At the EAM (force field) level, the (111) surface of Zr3Al (Pm-3m) (7.6 Å film) shows a surface energy per unit area of 1.19 J/m².
At the DFT-LDA level, the (110) surface of SnSSe (I41md) (5.3 Å film) shows an ionisation energy of 5.50 eV.
At the GGA-PBEsol level, the (110) facet of tetragonal FeMnV2 (P4/mmm) (t_film = 4.0 Å) (remark: doubtful) shows an electronic DOS in a window of about ±0.2 eV centered on the Fermi energy of 1.166 states/eV per atom.
According to DFT-LDA, the (001) facet of monoclinic Ti2FeS4 (C2/m) (t_film = 5.0 Å) (remark: doubtful) has an electronic DOS in a window of about ±0.2 eV centered on the Fermi energy of 0.693 states/eV per atom.
At the r2SCAN meta-GGA level, the (001) facet of open-framework elemental silicon (Si24) (H-terminated 6.4 Å slab) shows an ionisation energy of 4.69 eV.
According to GGA-PBEsol, a neutral O interstitial in orthorhombic ordered Zr0.5Ti0.5O2 (Pmma) (periodic cell with 48 atoms) has a largest atomic shift in the host crystal of 0.456 angstrom.
At the HSEsol level, substitutional Cd on the In site (next to 1 In and 3 Se) in hexagonal ordered InTe0.5Se0.5 (P6_3mc) (1 of 16 replaced) shows a calculated largest eigenvalue gap in the neighborhood of the Fermi level of 0.426 eV and a calculated HOMO-LUMO gap of 0.000 eV.
At the RPBE level, a neutral missing Cu atom (14-fold site) in orthorhombic Al4Cu3Ni (Pmmm) (32-atom supercell, elemental reference states) (remark: doubtful: it includes the strain energy of another functional's geometry) shows a formation energy of 0.01 eV.
At the r2SCAN meta-GGA level, substitutional P on the S site in a sheet of TaS2 (tantalum disulphide) (1 of 24 replaced) (remark: doubtful) shows a substitution energy E_sub of 1.47 eV.
At the MACE-MPA-0 (machine-learned potential) level, Ga2Al2PNSb2 (P2) shows an atomic volume of 21.6 Å³/atom.
In experiments on Fe3Al (Fm-3m), the ordered moment is 2.2 μB (for Fe, Fe site with eight Fe neighbours). At the DFT-LDA level, Fe3Al (Fm-3m) shows a maximum local spin moment of 2.190 μB.
At the HSEsol level, the (0001) facet of beta-tritin tetranitride (t_film = 6.9 Å) shows a conduction band minimum below the vacuum level of 5.02 eV.
As measured, CdS (P63mc) has an electronic permittivity of 5.38 and a refractive index of 2.5 (visible spectrum). At the GGA-PBEsol level, wurtzite cadmium monosulfide (remark: doubtful) shows an average high-frequency dielectric constant of 6.294 and a direction-averaged n(0) of 2.509.
According to r2SCAN meta-GGA, rhombohedral ordered GaP0.4As0.6 (R3m) has an atomic volume of 21.7 Å³/atom.
At the revPBE level, rhombohedral MoTiNa2O6 (R3) (remark: doubtful) shows a mh* (harmonic average over directions) of 2.359 m0.
According to PBE+D3(BJ), substitutional Te on the I site (6-fold site) in rhombohedral YKF2I2 (R3m) (1 of 8 replaced) has a length of lattice vector a of 4.119 angstrom, a c of 33.24 angstrom, a mean dopant-site bond length (CN = 6) of 3.207 angstrom and a ΔV/V (per-atom volumes) of -0.078 %.
At the revPBE level, orthorhombic Si2CGe (Pmn2_1) (remark: doubtful: it includes the strain energy of another functional's geometry) shows an E_f of 0.22 eV per atom.
At the HSE06@PBE level, the (11-20) facet of LiNbO3-type lithium metatantalate (t_film = 10.3 Å) shows a conduction band minimum below the vacuum level of 2.70 eV.
According to GGA-PBEsol, a neutral missing Ru atom in cubic Al2RuCo (Fm-3m) (32-atom supercell, elemental reference states) has a formation energy of 1.55 eV.
At the r2SCAN meta-GGA level, substitutional Al on the Co site (site 1 of 4) in rhombohedral Co7Mn (R-3m) (1 of 28 replaced) shows an electronic DOS in a window of about ±0.4 eV centered on the Fermi energy of 0.799 states/eV per atom, a spin polarization near the Fermi level of -61.06 %, a cell spin magnetic moment of 62.54 μB and a maximum local spin moment of 3.159 μB.
According to GGA-PBEsol, the (100) facet of D022 Ni3V (t_film = 7.0 Å) has a surface energy per unit area of 3.01 J/m².
Experimentally, SnSe (orthorhombic (GeS-type, Pnma)) has an ionisation energy of 4.92 eV ((100) face, XPS secondary cut-off). At the rev-vdW-DF2 level, a nanosheet of α-stannous selenide (Pnma) (2 layers thick) shows an ionisation energy of 4.54 eV.
According to PET-OMat-S (machine-learned potential), a neutral missing Se atom (site 1 of 4) in rhombohedral ZnCd5Se6 (R3) (24-atom supercell, elemental reference states) has a formation energy of 2.67 eV.
According to PBE+D3, neutral interstitial Cu in orthorhombic SnPN3 (Amm2) (periodic cell with 30 atoms) has a calculated largest eigenvalue gap in the neighborhood of the Fermi level of 1.730 eV and a calculated HOMO-LUMO gap of 0.000 eV.
At the r2SCAN meta-GGA level, a neutral Se vacancy (next to 1 Hf and 2 Sn) in HfSn2Se6 (C2/m) (27-atom cell) shows a calculated largest eigenvalue gap in the neighborhood of the Fermi level of 0.451 eV and a calculated HOMO-LUMO gap of 0.000 eV.
At the r2SCAN meta-GGA level, orthorhombic VTi3O8 (C222) shows a net magnetic moment μ of 0.08 μB per atom.
According to GGA-PBEsol, a neutral V-on-Co antisite in V3Co (Pm-3n) (32-atom cell) has an electronic DOS in a window of about ±0.4 eV centered on the Fermi energy of 0.979 states/eV per atom.
At the GGA-PBEsol level, orthorhombic Sn2ZnO5 (Cmcm) shows a length of lattice vector a of 3.952 angstrom, a unit-cell parameter b of 10.38 angstrom, a c of 10.28 angstrom, a mass per unit volume of 6.028 g/cm3, a mean nearest-neighbour distance of 2.015 angstrom and a minimum interatomic distance of 1.958 angstrom.
According to SevenNet-0 (machine-learned potential), trigonal ordered Ge0.625Si0.375 (P3m1) has an E_f of -0.01 eV per atom.
According to PBE+D4, substitutional Cd on the Ga site (site 4 of 4) in trigonal ordered GaSe0.5S0.5 (P3m1) (1 of 16 replaced) has a calculated largest eigenvalue gap in the neighborhood of the Fermi level of 0.716 eV and a calculated HOMO-LUMO gap of 0.000 eV.
According to GGA-PBEsol, the (001) facet of orthorhombic SnPb (Pmma) (t_film = 13.4 Å) has a workfunction of 4.18 eV.
Experiment gives Sc2O3 (Ia-3) a volume of 11.92 Å³/atom (diffraction). According to PET-OMat-S+D3(BJ) (machine-learned potential), rhombohedral Sc2O3 (scandium sesquioxide) (R-3c) has an atomic volume of 11.7 Å³/atom.